Calculated properties

- tetragonal moly disilicide, biaxial ε∥ = -1%, (110) plane: PBE mean atomic volume 13.3 Å³ per atom; vs measured: unstrained MoSi2 (I4/mmm): volume = 13.42 Å³/atom (diffraction)